First-principles data

| Crystal | Symmetry | System | Functional | Remark | Result | experiment |
|---|---|---|---|---|---|---|
| Ga5AlN5As | P3 | In substituting for Ga (site 3 of 3), 20% In | DFT (LDA) | - | median energy of the optical transitions 5.631 eV | - |
| Nb2RuSi2 | P4/mbm | (100) surface, 6.1 Å film | hybrid DFT (HSE06) | - | calculated band gap 0.00 eV | - |
| RbAuCdS₂ | Pcca | - | DFT (r2SCAN) | - | calculated band gap 2.40 eV | RbAuCdS2 (orthorhombic): band gap 2.81 eV |
| FeF2 | C2/m | (100) surface, 7.7 Å film | DFT-PBEsol | not the ground state | surface energy 0.40 J/m2 | - |
| AlB₂N₃ | - | O-for-N substitution (O_N) in a sheet, doped with 16.7% oxygen | HISS | doubtful | ionization energy 4.61 eV | - |
| Cd₃SnPb₂As₃Sb₃ | Cm | - | DFT (r2SCAN) | - | bulk modulus 42 GPa | - |
| Co₅Ni(101̄0) slab | P6̄2m | film 7.4 angstroms in thickness | DFT (r2SCAN) | - | mean distance to the nearest neighbour 2.380 Å; distance between the film's outermost nuclei 6.018 Å; shortest distance between two atoms 2.375 Å | - |
| K₂MoO₂S₂(0 0 1) slab | C2/c | film 12.3 angstroms in thickness | vdW-DF2 | - | ionization energy 6.18 eV | - |
| Hf2Se3Te | C2/m | neutral Se vacancy (site 1 of 3), 24-atom cell, from the pure elements | DFT (r2SCAN) | doubtful: it includes the strain energy of another functional's geometry | formation energy 4.11 eV | - |
| HfSnSe₂Te₂ | P3̄m1 | neutral Sn on the Hf site (Sn_Hf), 24-atom supercell | r2SCAN+D3(BJ) | - | density of states within about 0.4 eV of the Fermi level 0.190 states/eV per atom | - |
| Sr₂FeO₃(0 1 0) slab | Immm | film 7.6 angstroms in thickness | DFT (r2SCAN) | - | net magnetic moment 0.67 μB/atom | - |
| PtSn₄(0 0 1) slab | P4/nbm | film 11.2 angstroms in thickness | DFT (LDA) | doubtful: it includes the strain energy of another functional's geometry | surface energy 0.51 J/m2 | - |
| Sc₃MnAl₃Si₂ | P31m | neutral Sc vacancy defect (Vac_Sc), 27-atom supercell | DFT (r2SCAN) | not the ground state; doubtful | net spin moment of the cell 6.816 μB | - |
| Tl₂Te | P3̄m1 | - | DFT-PBEsol | - | volume 33.7 Å³/atom | Tl2Te (C2/c): volume 32.68 Å³/atom (293 K, diffraction) |
| IrCo | P6̄m2 | - | PBEsol+SOC | - | net magnetic moment 0.93 μB/atom | - |
| LaFeAl₄(0 0 1) slab | Pmma | film 13.8 angstroms in thickness | hybrid DFT (HSE06) | - | density of states within about 0.2 eV of the Fermi level 0.422 states/eV per atom | - |